* Ca3Mg2As2S2 (space group P21/m): DFT (r2SCAN) computed Eg 1.19 eV
* GaMn₂Si (space group Cmcm): DFT (r2SCAN) computed Eg 0.00 eV
* CoGa₂Te₆V (space group Pc): r²SCAN+rVV10 formation energy per atom -0.31 eV atom⁻¹
* AgSbTe (space group P3m1): r²SCAN+rVV10 net spin moment 0.00 μB/atom
* GaN₆Ta₃ (space group Pna2₁): DFT (r2SCAN) average volume per atom 11.7 Å3/atom
* AlMoN₄Y (space group Cmcm): DFT (r2SCAN) formation energy per atom -1.07 eV atom⁻¹
* ruthenium sesquioxide (Ru₂O₃) (space group C2/c): DFT (r2SCAN) average volume per atom 10.4 Å3/atom
* MnMoN₂ (space group Pbcm): DFT (r2SCAN) ρ 7.39 g/cm3, cohesive energy 5.24 eV atom⁻¹
* O₅RuY₂ (space group I4/m): DFT (r2SCAN) computed direct band gap 1.13 eV
* Fe₃Nb₅ (space group P4/mmm), double counting: fixed, bands: pbesol, kelvin: 600: PBEsol+DMFT at 600 K with a fixed double counting, paramagnetic DMFT gap in the paramagnetic phase 0.0 eV, ratio of the DMFT effective mass to the band mass 2.04, coefficient of the T-linear electronic heat capacity per formula unit in DMFT 59.6 mJ/(mol K²), largest long-lived local moment along one axis in paramagnetic DMFT 1.14 μB, largest equal-time local moment along one axis in DMFT 2.01 μB
* BiCdKNa₂O(001) slab (space group Cmcm): r²SCAN+rVV10 surface energy 0.43 J/m^2
* Co₁₃Pt₃ (space group Pmm2): DFT (r2SCAN) ρ 12.01 g/cm3, decomposition energy (negative if stable) 24 meV atom⁻¹, cohesive energy 4.97 eV atom⁻¹, N(EF) 0.69 per eV per atom
* Ge₂S₆V₃ (space group R3̄): DFT (r2SCAN) shear modulus 44 GPa, elastic modulus (E) 107 GPa
* Cu3CdAs4 (space group I-42m): r²SCAN+rVV10 ρ 6.00 g/cm3, decomposition energy (negative if stable) 287 meV atom⁻¹, cohesive energy 3.01 eV atom⁻¹, N(EF) 0.46 per eV per atom
* Sc₂CHF (space group P3̄m1): r²SCAN+rVV10 formation energy per atom -1.75 eV atom⁻¹
* Cu₂O₅Ru₂ (space group P1̄): DFT (r2SCAN) average volume per atom 10.9 Å3/atom
* Cs4CuAlTe4 (space group I222): DFT (r2SCAN) shear modulus 6 GPa, elastic modulus (E) 15 GPa
* Mo6AgC (space group Cm): DFT (r2SCAN) formation energy per atom 0.02 eV atom⁻¹
* NiS₅Zn₃ (space group Pmn2₁): r²SCAN+rVV10 formation energy per atom -0.75 eV atom⁻¹
* HoVO4 (space group P4/nbm): DFT (r2SCAN) formation energy per atom -3.25 eV atom⁻¹
* HfSiY (space group P4/nmm): DFT (r2SCAN) (remark: the magnetic order is undecided) net spin moment 0.01 μB/atom
* FeGa₄NaO₈ (space group Cm): r²SCAN+U K0 176 GPa
* Al₂MoTe₄ (space group P1̄): r²SCAN+rVV10 ρ 5.29 g/cm3, decomposition energy (negative if stable) 10 meV atom⁻¹, cohesive energy 3.80 eV atom⁻¹
* La₂Pd₂S₅ (space group P2₁/m): r²SCAN+rVV10 formation energy per atom -1.47 eV atom⁻¹
* As₄La₃Sc (space group P3̄m1): r²SCAN+rVV10 net spin moment 0.00 μB/atom
* Co₂FeHf (space group P4/mmm): DFT (r2SCAN) K0 160 GPa
* MoO₆Tl₂ (space group P2/c): DFT (r2SCAN) net spin moment 0.00 μB/atom
* Ga₃O₆V (space group Pbca): r²SCAN+U formation energy per atom -2.23 eV atom⁻¹
* magnesium dimolybdate (MgMo₂O₇) (space group C2): AFQMC on cohesion (with the RPA's size correction) E_coh (AFQMC) 5.56 eV atom⁻¹, fraction of the cohesive energy due to electron correlation 54 %
* BaCoN (space group Cmcm): DFT (r2SCAN) ρ 5.73 g/cm3, cohesive energy 4.39 eV atom⁻¹, N(EF) 0.083 per eV per atom
* Ge₃La₃Sc (space group C2/c): DFT (r2SCAN) ρ 5.83 g/cm3, decomposition energy (negative if stable) 61 meV atom⁻¹, cohesive energy 4.83 eV atom⁻¹, N(EF) 0.08 per eV per atom
* BaRhO3 (space group Pnma): DFT (r2SCAN) average volume per atom 14.8 Å3/atom; vs experiment: BaRhO3 (P63/mmc): volume = 13.78 Å³/atom (diffraction)